{"formula": "Ge2Sn3SiN8", "sg": "Cm", "xc": "PW91", "remark": "doubtful: it includes the strain energy of another functional's geometry", "formation energy [eV/atom]": -0.01}
{"formula": "D022 TaPd3(100)", "case": "3.9 Å film", "xc": "r2SCAN+rVV10", "density of states within about 0.2 eV of the Fermi level [states/eV per atom]": 1.087}
{"formula": "rhombohedral graphite (C)", "case": "under -0.75% of biaxial strain in the (0001) plane", "xc": "rSCAN", "computed gap between filled and empty levels [eV]": 0.019}
{"formula": "monoclinic MgCdCl4", "sg": "P2/c", "case": "sheet, 1 layer", "xc": "PBE0@PBE", "computed smallest direct gap [eV]": 6.496}
{"formula": "hexagonal AlCu", "sg": "P63/mmc", "case": "Mn replacing Cu (Mn_{Cu}), 1 in 18", "xc": "MACE-MPA-0 (machine-learned potential)", "substitution energy [eV]": -0.17}
{"formula": "monoclinic NbAsP(100)", "sg": "C2/m", "case": "4.0 Å film", "xc": "DFT-PBEsol", "work function [eV]": 4.59}
{"formula": "orthorhombic MgSiN2", "sg": "Pna21", "case": "Au substituting for Mg, 1 in 8", "xc": "DFT-PBE", "computed widest gap near the Fermi level [eV]": 2.562, "computed gap between filled and empty levels [eV]": 0.000, "experiment": "undoped MgSiN2 (wurtzite-type superstructure, orthorhombic, Pna21): band gap 5.6 eV (powder, X-ray absorption and emission spectroscopy)"}
{"formula": "1T-PdTe2(10-10)", "case": "14.1 Å film", "xc": "DFT-PBE", "density of states within about 0.2 eV of the Fermi level [states/eV per atom]": 0.390}
{"formula": "sulvanite-type Cu3TaSe4", "xc": "DFT-r2SCAN", "density [g/cm³]": 6.262, "mean distance to the nearest neighbour [Å]": 2.447, "lattice constant a [Å]": 5.670, "mean distance from Se to its 4 nearest neighbours [Å]": 2.449, "experiment": "a = 5.664 Å (powder)"}
{"formula": "trigonal Ga3AlAs4", "sg": "P3m1", "case": "neutral As monovacancy (V_{As}) (site 1 of 4), 32-atom cell", "xc": "DFT-r2SCAN", "remark": "doubtful: the moment doesn't fit the electron count, so bands are partly filled on this k-mesh", "net spin moment of the cell [μB]": 0.890, "largest spin moment on one atom [μB]": 0.061}
{"formula": "tetragonal HfZrCN", "sg": "P4/mmm", "case": "neutral N monovacancy (V_{N}), 32-atom cell", "xc": "DFT-PBE", "mean outward shift of the defect site's first shell of neighbours [Å]": 0.084, "largest shift of a host atom [Å]": 0.092}
{"formula": "wurtzite HgTe", "sg": "P63mc", "case": "(11-20) surface, 11.5 Å film", "xc": "DFT-PBE", "electron affinity [eV]": 4.30, "experiment": "HgTe (F-43m): electron affinity 5.5 eV"}